First-principles data

compound	space group	system	functional	remark	result	experimental value
SbTaO4	Cmc21	-	MACE-MPA-0 (machine-learned potential)	-	volume 14.4 Å^3/atom	SbTaO4 (Pnna): volume 13.37 Å³/atom (diffraction)
PdAuSnBi	P3m1	(11-20) surface, 8.6 Å film	PET-MAD-S 1.6 (machine-learned potential)	-	specific surface energy 0.70 J/m^2	-
TaNb2C3	C2/m	neutral Nb-site vacancy (V(Nb)) (site 3 of 3), 36-atom cell, from the pure elements	MS1	doubtful: it includes the strain energy of another functional's geometry	formation enthalpy 4.09 eV	-
V3GaC	Cmcm	(110) surface, 11.3 Å film	r2SCAN+SOC	-	WF 3.68 eV	-
hexagonal perovskite Ba5Ta4O15	-	-	PBEsol	-	CBM effective mass 0.85 mₑ	-
FePt2Zn	P4/mmm	-	HSE06	doubtful: it includes the strain energy of another functional's geometry	ΔEf -0.61 eV atom⁻¹	-
Cs2AsBr5	I4mm	neutral Br-site vacancy (V(Br)) (site 1 of 2), 32-atom cell, from the pure elements	mBEEF	doubtful: it includes the strain energy of another functional's geometry	formation enthalpy 1.56 eV	-
In3Al2N3As2	Cm	-	r2SCAN	-	density of states N(E) averaged over approximately EF ± 0.4 eV 0.046 states/eV per atom	-
Sr2RuGaN	P4/mmm	neutral N-on-Ga antisite (N(Ga)), 30-atom cell, from the pure elements	rev-vdW-DF2	doubtful: it includes the strain energy of another functional's geometry	formation enthalpy 1.71 eV	-
AuCu5Ga2	I4/mmm	neutral Ga-on-Cu antisite (next to 8 Cu and 4 Ga), 32-atom cell, from the pure elements	HSE06	doubtful: it includes the strain energy of another functional's geometry	formation enthalpy 0.04 eV	-
CrIr5	Amm2	neutral Cr-on-Ir antisite (Cr(Ir)) (site 1 of 5), 36-atom cell, Cr-rich	r2SCAN	-	formation enthalpy -0.51 eV	-
ordered SrYAuSe0.5S2.5	Pm	-	HSE06	-	ΔEf -1.69 eV atom⁻¹	-
CaNiSi2	-	(11-20) film, about 8 Å thick (on the ordered crystal's own axes), with La for the outermost Ca	HSE06	-	density of states N(E) averaged over approximately EF ± 0.2 eV 0.314 states/eV per atom	-
Rh3GeBi2	Cm	Cd substituting for Bi, 1 in 12	PBEsol	-	density of states N(E) averaged over approximately EF ± 0.4 eV 0.525 states/eV per atom	-
Ca5Bi3	P6_3/mcm	Cd on the Bi site (Cd(Bi)), 1 in 12	HSE06	-	density of states N(E) averaged over approximately EF ± 0.4 eV 0.227 states/eV per atom	-
La6Al2O	Fm-3m	-	r2SCAN	-	density of states N(E) averaged over approximately EF ± 0.4 eV 0.966 states/eV per atom	-
Sr2Bi2O2Te3	C2/m	(010) surface, 6.4 Å film	r2SCAN	-	average distance from each atom to its closest neighbor 2.491 Å; separation of the film's two opposite outermost atomic planes 4.553 Å; shortest interatomic contact 2.044 Å	-
BaTa6O16	Amm2	Ru substituting for Ta (site 4 of 4), 8.33% Ru	BEEF-vdW	-	calculated E_gap (HOMO-LUMO) 0.523 eV	-
Cs2BiF6	Fm-3m	-	PET-MAD-S 1.6 (machine-learned potential)	-	volume 22.5 Å^3/atom	-
Hf2S (dihafnium sulfide)	P-3m1	(11-20) surface, 10.3 Å film	r2SCAN	-	average distance from each atom to its closest neighbor 2.555 Å; separation of the film's two opposite outermost atomic planes 9.063 Å; shortest interatomic contact 2.507 Å	-
TiAlTa2C4	P2/m	neutral Ti-on-Al antisite (Ti(Al)), 32-atom cell	r2SCAN+rVV10	-	density of states N(E) averaged over approximately EF ± 0.4 eV 0.229 states/eV per atom	-
ordered LaCr2Si1.5Ge0.5C	I4mm	-	PBEsol	-	bulk elastic modulus 160 GPa	-
Tl2ReCl2Br4	C2/m	(001) surface, 11.8 Å film	HLE16	not the ground state	magnetic moment 0.33 Bohr magnetons per atom	-
Ag2SiSe3	Cmc2_1	(100) surface, 6.0 Å film	HSE06	-	calculated minimum direct band gap 2.590 eV	-